According to MACE-MPA-0 (machine-learned potential), Ta$_2$Nb$_3$C$_5$ (Immm) has a lowest optical phonon at the zone centre (negative if imaginary) of 93.82 cm⁻¹. At the r²SCAN+D3(BJ) level, Al$_3$As$_2$Sb (P3m1) shows a volume of 24.6 Å³ per atom. According to LAK, TaRuIrCo (Pmmm) has a volume of 14.3 Å³ per atom. According to DFT-PBEsol, HfTi$_3$O$_8$ (Cmmm) (biaxial ε$_∥$ = -0.75%, (010) plane) has a hole mass (harmonic mean over directions) of 2.508 m_e, an energy relative to the unstrained cell of 2.662 meV/atom and a mean in-plane stress, positive in tension of -4.877 GPa. At the DFT-PBE level, HfTi$_3$AlN$_3$ (P$\bar{6}$m2) shows a density of states within about 0.4 eV of the Fermi level of 0.293 states/eV per atom. At the DFT-PBEsol level, Sn2PbSi (Pmm2) (+2.25% uniaxial strain along [010], other dimensions held) shows a mean distance to the nearest neighbour of 2.723 Å, a shortest distance from Pb to its first shell of neighbours of 2.734 Å and a longest distance from Pb to its first shell of neighbours of 2.882 Å. At the vdW-DF-C09 level, WMo$_3$S$_8$ (Imm2) (biaxial ε$_∥$ = -0.5%, (010) plane) shows a calculated band gap of 0.78 eV. According to DFT-PBEsol, Co$_2$GeSi (P2$_1$) (biaxial ε$_∥$ = -1%, (001) plane) has a volume of 11.2 Å³ per atom. At the DFT-PBEsol level, SnPb$_2$SeTe$_2$ (Imm2) shows a calculated smallest direct gap of 0.679 eV. According to PBE+D3(BJ), AsTaF8 (Cmmm) has an energy of formation of -2.55 eV per atom. According to PBE+U, La2Mn2GeO9 (C2/m) has a largest spin moment on one atom of 3.140 μB. At the DFT-PBEsol level, ScInN2 (P4/mmm) (+3.6% uniaxial strain along [110], other dimensions held) (remark: without LO-TO splitting) shows a top optical phonon of 500 cm⁻¹. At the DFT-PBEsol level, NaAgSc2Te4 (P4/mmm) shows an energy of formation of -0.82 eV per atom. At the DFT-PBE level, InGa$_3$Al$_2$N$_6$ (Cm) (biaxial ε$_∥$ = -0.75%, (001) plane) shows a volume of 11.9 Å³ per atom. At the PET-MAD-S 1.6 (machine-learned potential) level, SrLa (R$\bar{3}$m) shows an elastic Debye temperature of 128.8 K. According to WC, YPtGa (P$\bar{6}$2m) has a density of states within about 0.2 eV of the Fermi level of 0.672 states/eV per atom. According to DFT-PBEsol, AsSbSTe$_2$ (Cm) (remark: doubtful: the gap is so narrow that the bands may be inverted) has a mean electron mass of 0.42 electron masses. At the DFT-PBE level, NaZn$_2$Ge$_2$ (I4/mmm) (under 0.5 GPa) shows a lattice constant a of 4.242 Å, a lattice constant c of 10.86 Å, a density of 5.081 g/cm³, a mean distance to the nearest neighbour of 2.676 Å and a mean distance from the Na site to its 16 nearest neighbours of 3.346 Å. According to DFT-PBEsol, TaNb$_2$Ru$_9$ (P$\bar{3}$m1) has a volume of 14.3 Å³ per atom. In experiments on GeO2 (P42/mnm), the volume is 9.26 Å³/atom (diffraction). At the MACE-MPA-0+D3(BJ) (machine-learned potential) level, β-cristobalite-type GeO$_2$ (I$\bar{4}$2d) shows a volume of 16.3 Å³ per atom. At the DFT-r2SCAN level, Al2 Ga1 In1 S6 (Cm, no. 8) (remark: doubtful: it includes the strain energy of another functional's geometry) shows an energy of formation of -0.97 eV per atom. At the DFT-PBEsol level, RuAg (Cmmm) (under 3 GPa) (remark: doubtful) shows a net moment of 0.24 μB per atom. In experiments on unstrained Li2O (antifluorite, Fm-3m), the highest zone-centre phonon is 520 cm⁻¹ (powder, Raman spectroscopy). At the SevenNet-l3i5 (machine-learned potential) level, alpha-Li$_2$O (biaxial ε$_∥$ = +1.2%, (001) plane) (remark: without LO-TO splitting) shows a top optical phonon of 501 cm⁻¹. At the revPBE level, Hf$_2$Zr$_3$NbN$_6$ (P3m1) (remark: doubtful: it includes the strain energy of another functional's geometry) shows an energy of formation of -1.62 eV per atom. According to MACE-MPA-0+D3(BJ) (machine-learned potential), Ga$_2$TeSe (P$\bar{3}$m1) (+0.75% axial strain in the [1$\bar{1}$00] direction) has a lowest optical phonon at the zone centre (negative if imaginary) of 22.52 cm⁻¹. At the PBEsol+U level, YNbO$_4$ (Cmmm) shows a hole mass (harmonic mean over directions) of 2.325 m_e. At the DFT-PBEsol level, ThPdSn (F$\bar{4}$3m) shows a calculated band gap of 0.35 eV. At the r²SCAN+D3(BJ) level, orthorhombic WTe$_2$ (biaxial ε$_∥$ = -1.2%, (001) plane) shows a longest distance from Te to its first shell of neighbours of 2.807 Å and a strain normal to the (001) plane of 1.157 %. According to DFT-r2SCAN, a free-standing 2D crystal of W$_2$Te$_3$S (remark: doubtful) has an electron affinity of 3.84 eV. According to DFT-PBE, Ta$_6$Fe$_8$Ni$_8$Ge$_7$ (Fm$\bar{3}$m) has a largest spin moment on one atom of 1.330 μB. At the MACE-MPA-0 (machine-learned potential) level, Re$_2$CoGa (Fm$\bar{3}$m) shows a volume of 13.6 Å³ per atom. Experimentally, LaFeO3 (orthorhombic perovskite, Pnma) has a saturation moment per atom of 0.0088 μB (single crystal, in a saturating field, weak ferromagnetic moment of canted antiferromagnet). At the DFT-PBEsol level, LaFeO3 (P3m1) shows a net moment of 1.00 μB per atom.